DFT results

At the PET-OMat-S (machine-learned potential) level, orthorhombic Hg5S2Se2Te [C222] shows an atomic volume of 30 Å3/atom.
According to AM05, orthorhombic TiIrGe2 [Pmn2_1] has an atomic volume of 16 Å3/atom.
At the revPBE level, rhombohedral AgAu3O2 [R-3m] shows an atomic volume of 19 Å3/atom.
At the PBEsol level, hexagonal TiSiC2 [P6_3mc] (+1.5% (0001) biaxial strain) shows an atomic volume of 12 Å3/atom.
According to MACE-MPA-0 (machine-learned potential), monoclinic Ru2Co2NiSi10 [Cm] has an atomic volume of 14 Å3/atom.
At the PBEsol level, monoclinic Ni2GeSi [P2_1/m] shows an atomic volume of 13 Å3/atom.
At the PET-OMat-S (machine-learned potential) level, orthorhombic ZrHf3Si4 [Pmmm] shows an atomic volume of 18 Å3/atom.
At the MACE-MPA-0 (machine-learned potential) level, C15 LaNi2 [Fd-3m] (+1.5% (111) biaxial strain) shows an atomic volume of 17 Å3/atom. Experimentally, unstrained LaNi2 (Fd-3m) has a volume of 16.80 Å³/atom (diffraction).
At the rev-vdW-DF2 level, Ge2Sb2Te5 [Cm] (+1% biaxial strain in the (001) plane) shows an atomic volume of 33 Å3/atom.
According to PBEsol, trigonal CaCd2Sb2 [P-3m1] has an atomic volume of 28 Å3/atom. Measurements on it find a volume of 28.44 Å³/atom (diffraction).
According to PBEsol, Cu2NiSn [Amm2] (+2.4% uniaxial strain along [010]) has an atomic volume of 13 Å3/atom. Experiment gives unstrained Cu2NiSn (Fm-3m) a volume of 13.26 Å³/atom (diffraction).
At the GFN1-xTB (tight binding) level, gamma-trisilicon tetranitride [Fd-3m] (at 16 GPa) shows an atomic volume of 9 Å3/atom. In the lab, Si3N4 (P63/m) at ambient pressure shows a volume of 10.39 Å³/atom (150 K, diffraction).
At the PBE level, cubic yttrium(III) phosphide [Fm-3m] shows an atomic volume of 23 Å3/atom. When YP (Fm-3m) is measured, the volume is 22.69 Å³/atom (diffraction).
According to PBE, hexagonal Ge3Sn3N8 [P-6] (-1.2% (0001) biaxial strain) has an atomic volume of 14 Å3/atom.
According to PET-OMat-S (machine-learned potential), orthorhombic Au3Cu3Sn2 [Amm2] (ε_[010] = -4.5%, uniaxial) has an atomic volume of 17 Å3/atom.
According to PET-OMAD-S (machine-learned potential), orthorhombic WTiO4 [Cmmm] (at 7.5 GPa) has an atomic volume of 10 Å3/atom.
At the MACE-MPA-0 (machine-learned potential) level, orthorhombic H3AlS3 [P2_12_12_1] shows an atomic volume of 14 Å3/atom.
According to PBE, hexagonal ZrAg3B2 [P6/mmm] has an atomic volume of 15 Å3/atom.
According to PBE, Ba3BPO7 [P63mc] has an atomic volume of 17 Å3/atom.
According to PET-OMat-S (machine-learned potential), orthorhombic TiTaAl4 [F222] has an atomic volume of 17 Å3/atom.
At the SevenNet-l3i5 (machine-learned potential) level, ZnZrO3 [R3c] shows an atomic volume of 12 Å3/atom.
At the MACE-MPA-0 (machine-learned potential) level, Ti4Co7Ge6 [Im-3m] (at 4 GPa) shows an atomic volume of 13 Å3/atom.
According to revPBE, CaF2 [Fm-3m] has an atomic volume of 15 Å3/atom. Experimentally, CaF2 (Fm-3m) has a volume of 13.50 Å³/atom (100 K, diffraction).
According to vdW-DF-C09, monoclinic ZnSnGe2O7 [C2] has an atomic volume of 12 Å3/atom.
According to LDA, trigonal potassium dichloroargentate(I) [P-3m1] has an atomic volume of 23 Å3/atom.
At the PBE level, trigonal BaAlSiH [P3m1] shows an atomic volume of 21 Å3/atom.
At the PBEsol+D3 level, orthorhombic silicon(IV) selenide [Ibam] (remark: doubtful: it relaxed to a cell whose proportions differ from the given one's by over 8%) shows an atomic volume of 26 Å3/atom. Measurements on it find a volume of 28.28 Å³/atom (diffraction).
According to rigid-ion Morse (force field), B1 magnesium monoxide (+1.6% (111) biaxial strain) has an atomic volume of 10 Å3/atom. In the lab, unstrained MgO (Fm-3m) shows a volume of 9.34 Å³/atom (diffraction).
According to rev-vdW-DF2, TaMoSe2Te2 [P3m1] (-1.2% biaxial strain in the (0001) plane) has an atomic volume of 23 Å3/atom.
At the PBE level, SnCO4 [I-4] (+2.4% biaxial strain in the (001) plane) shows an atomic volume of 13 Å3/atom.
According to PBEsol, ScAuGe [P63mc] (+1% biaxial strain in the (11-20) plane) has an atomic volume of 18 Å3/atom. Measurements on unstrained ScAuGe (P63mc) find a volume of 18.34 Å³/atom (diffraction).
According to LDA, wurtzite CdSe [P63mc] has an atomic volume of 27 Å3/atom. As measured, it has a volume of 28.05 Å³/atom (diffraction).